DFT results

Q: What does HSE06 give for C2FeMgO6 in #148?
A: The theoretical Eg (direct) is 3.73 eV.

Task: estimate the HSE06 result for Hf3SiO8 in I-42m.
Answer: theoretical Eg (direct) 6.57 eV

Task: estimate the HSE06 result for Ag3AuS2 in #166.
Answer: theoretical Eg (direct) 2.73 eV

Task: estimate the HSE06 result for AsCu3O4 in #121.
Answer: theoretical Eg (direct) 0.53 eV

Task: estimate the HSE06 result for antifluorite K2O.
Answer: theoretical Eg (direct) 3.66 eV

Q: What does HSE06 give for IO2RaSb in #63?
A: The theoretical Eg (direct) is 3.47 eV.

Q: What does HSE06 give for HISSr in #186?
A: The theoretical Eg (direct) is 4.90 eV.

Task: estimate the r2SCAN+U result for Pt2V8O15 in C2/c.
Answer: theoretical Eg (direct) 0.47 eV

Task: estimate the HSE06 result for K2O9Ti4 in #12.
Answer: theoretical Eg (direct) 4.98 eV, density 3.43 g/cm³ and energy above the lowest-energy combination of other phases -1 meV per atom
Experimentally, it has a band gap of 3.54 eV (optical absorption edge).

Task: estimate the HSE06 result for MgO in Fm-3m.
Answer: theoretical Eg (direct) 6.61 eV
In experiments on it, the band gap is 7.83 eV (rock salt).

Task: estimate the HSE06 result for AlGeO3 in #162.
Answer: theoretical Eg (direct) 5.04 eV and theoretical Eg (with SOC) 5.04 eV

Task: estimate the HSE06 result for ordered GaSb0.5P0.5 in #122.
Answer: theoretical Eg (direct) 1.71 eV and theoretical Eg (with SOC) 1.51 eV

Task: estimate the HSE06 result for GeLi2PbS4 in #121.
Answer: theoretical Eg (direct) 3.09 eV

Task: estimate the HSE06 result for Sr(OH)2 in Pnma.
Answer: theoretical Eg (direct) 6.16 eV

Task: estimate the HSE06 result for MnTe in F-43m.
Answer: theoretical Eg (direct) 2.79 eV and theoretical Eg (with SOC) 2.65 eV
As measured, MnTe (zincblende, F-43m) has a band gap of 3.2 eV (film) and a band gap of 3.18 eV (film, 10 K).

Task: estimate the HSE06 result for NNb2O5Y in #62.
Answer: theoretical Eg (direct) 3.36 eV

Q: What does HSE06 give for ordered BeTe0.75Se0.25 in #115?
A: The theoretical Eg (direct) is 2.63 eV.

Q: What does HSE06 give for F7GdZr in #4?
A: The theoretical Eg (direct) is 8.55 eV.

Q: What does HSE06 give for α-GaO4P in #152?
A: The theoretical Eg (direct) is 6.80 eV.
Measurements on it find a band gap of 7.1 eV.

Q: What does r2SCAN give for Sr4H7 in Pm?
A: The theoretical Eg (direct) is 1.42 eV.

Task: estimate the HSE06 result for LaRhTe in #216.
Answer: theoretical Eg (direct) 1.52 eV

Task: estimate the HSE06 result for AlSbTeZn in #156.
Answer: theoretical Eg (direct) 1.51 eV and theoretical Eg (with SOC) 1.30 eV

Task: estimate the HSE06 result for double perovskite O6ScSr2Ta in #14.
Answer: theoretical Eg (direct) 5.16 eV and theoretical Eg (with SOC) 5.06 eV

Q: What does HSE06 give for Ho2O2Te in #139 (remark: 4f levels left out)?
A: The theoretical Eg (direct) is 2.95 eV and the theoretical Eg (with SOC) is 1.55 eV.